Computed values

r2SCAN+rVV10 predicts that Cs2NiTe4 in Cmcm has a signed distance to the hull of all other phases (positive above) of 80 meV/atom.

DFT-PBEsol predicts that NbVB4 in Immm has an E_form of -0.76 eV per atom.

DFT-r2SCAN predicts that Ba2ScO3F in I4mm has a mass per unit volume of 5.52 g cm⁻³, a signed distance to the hull of all other phases (positive above) of -15 meV/atom and a cohesive energy per atom of 6.05 eV per atom.

DFT-PBEsol gives LiHfS2 in R3m a cell volume per atom of 16.7 A^3/atom.

DFT-r2SCAN predicts that LiYZnN2 in P3m1 has a cell volume per atom of 11.6 A^3/atom.

r2SCAN+rVV10 predicts that MgSc2Se4 spinel has an electron density-of-states effective mass of 0.53 m0, a minimum directional electron effective mass of 0.57 m0, a largest principal value of the conduction-band effective mass tensor of 0.57 m0, an interband spacing to the next-higher band at the electron band edge of 0.21 eV, a hole density-of-states effective mass of 1.94 m0 and a hole effective mass in the lightest direction of 0.83 m0.

DFT-HSE06 gives K4CuCl3 in Pm-3m a calculated smallest direct band-gap energy E_g,dir of 3.65 eV.

DFT-r2SCAN gives BaHg2 in P6/mmm a magnetization M of 0.00 μ_B/atom.

DFT-r2SCAN gives ThRhSn in P-62m a mass per unit volume of 11.13 g cm⁻³, a signed distance to the hull of all other phases (positive above) of -113 meV/atom, a cohesive energy per atom of 5.86 eV per atom and a Fermi-level density of states of 0.22 per eV per atom.

DFT-r2SCAN gives NaCl-type YSb an E_form of -1.40 eV per atom. Experimentally, it has a formation enthalpy of -249.3 kJ/mol (powder, high-temperature direct synthesis calorimetry).

r2SCAN+rVV10 gives PrPt4B in P6/mmm a largest principal plasma frequency of 5.68 eV and a ħω_p,max − ħω_p,min of 3.01 eV.

a learned potential, Reuss's bound at 300 K, on a structure that the potential relaxed and DFT didn't gives Ni3MnO4 in Cmmm a Reuss-averaged bulk modulus B_R at 300 K (ML potential) of 191.7 GPa.

r2SCAN+rVV10 predicts that MoGeSi in I4mm has a magnetization M of 0.00 μ_B/atom.

HSE06, of the electrons alone, at long wavelengths gives CaCuP in P6_3/mmc a double refraction of 0.301 and a refractive index n of 3.150.

DFT-r2SCAN predicts that Nb2Pd3S8 in Pbam has a magnetization M of 0.00 μ_B/atom.

r2SCAN, for the best-conducting or the mean polarisation predicts that Li3CuAl5 in P-3m1 has a ħω_p of the lowest plasmon (most conductive polarisation or polarisation average) of 14.33 eV.